DFT results

Ta5MoCN5 [P3m1] was studied in SevenNet-0 (machine-learned potential), where its average volume per atom equals 10.9 A^3/atom. Within r²SCAN, tetragonal Cs3O4F [I4/mmm] is found to have an average volume per atom of 24.2 A^3/atom. orthorhombic N [C2221] was studied in HSE06+D3 (remark: doubtful: two programs disagree under rVV10), where its average volume per atom equals 21.2 A^3/atom. Within r2SCAN+SOC, Rb2Ag2SeTe [P-6m2] (-1% biaxial strain in the (10-10) plane) is found to have an average volume per atom of 31.7 A^3/atom. Within r²SCAN, tetragonal Cu2CdGeTe4 [I-42m] is found to have an average volume per atom of 28.7 A^3/atom. hexagonal close-packed Ni was studied in BLYP, where its average volume per atom equals 11.5 A^3/atom. When Ni (Fm-3m) is measured, the volume is 10.94 Å³/atom (diffraction). orthorhombic Mg2GeO4 [Imma] (ε_[001] = +2%, uniaxial) was studied in r²SCAN, where its average volume per atom equals 10.3 A^3/atom. In experiments on unstrained Mg2GeO4 (Fd-3m), the volume is 10.01 Å³/atom (diffraction). Within r²SCAN, tetragonal LaNbO4 [I41/a] ((001) plane strained biaxially by +0.8%) is found to have an average volume per atom of 14.3 A^3/atom. When unstrained LaNbO4 (C2/c) is measured, the volume is 13.85 Å³/atom (diffraction). Within r²SCAN, monoclinic KPS [P21/m] is found to have an average volume per atom of 27.2 A^3/atom. Al3AsSb2 [I-4m2] (-3% uniaxial strain along [001]) was studied in r2SCAN+rVV10, where its average volume per atom equals 26.7 A^3/atom. tetragonal BaPdSi3 [I4mm] was studied in LDA, where its average volume per atom equals 18.9 A^3/atom. ZrTiN2 [C2/m] was studied in HSE06, where its average volume per atom equals 10.6 A^3/atom. monoclinic K2HgSiS3Se [Cm] was studied in PBEsol, where its average volume per atom equals 26.0 A^3/atom. Within HSE06, tetragonal In2SeBr4 [I4/mmm] is found to have an average volume per atom of 36.3 A^3/atom. Within HSE06+D3, trigonal InBiCl6 [P312] is found to have an average volume per atom of 30.5 A^3/atom. Within LDA, cubic ordered K1.25Li0.75O [P-43m] is found to have an average volume per atom of 16.4 A^3/atom. GaAl2BN4 [I-42m] (at 6 GPa) was studied in PET-MAD-S 1.6 (machine-learned potential), where its average volume per atom equals 9.1 A^3/atom. Within r2SCAN+D3(BJ)-ATM+SOC, FrAu2CuSe2 [C2/m] (+2% uniaxial strain along [010]) is found to have an average volume per atom of 31.2 A^3/atom. monoclinic ordered Ta0.5Nb0.5WC [Pm] was studied in PBEsol, where its average volume per atom equals 12.9 A^3/atom. Within PBEsol, orthorhombic Sr2Y2CuAgSe6 [Amm2] is found to have an average volume per atom of 24.1 A^3/atom. Within r²SCAN, TlLiCd3O4 [Cm] is found to have an average volume per atom of 15.2 A^3/atom. Within PET-MAD-S 1.6 (machine-learned potential), trigonal ScCu3Ga2O6 [P-3m1] is found to have an average volume per atom of 11.5 A^3/atom. tetragonal AgAlGeSe4 [I-4] was studied in MACE-MPA-0 (machine-learned potential), where its average volume per atom equals 26.2 A^3/atom. rhombohedral Hf2NbMo3 [R-3m] was studied in LAK, where its average volume per atom equals 19.1 A^3/atom.